Computed values

ordered Si₀.₅Ge₀.₅ (P3̄m1, no. 164), +4.5% biaxial strain in the (0001) plane by PET-OMAD-S (machine-learned potential) (remark: without LO-TO splitting) -> highest optical phonon frequency at Γ 427 cm^-1; vs measured: Si0.5Ge0.5 (diamond-type random alloy, Fd-3m): highest zone-centre phonon = 490 cm⁻¹ (film, 300 K, Raman scattering)
NbScSr₂O₆ (P4/mmm, no. 123) by MACE-MPA-0 (machine-learned potential) -> minimum optical phonon frequency ω_min at the Γ point (imaginary modes negative) -143.9 cm^-1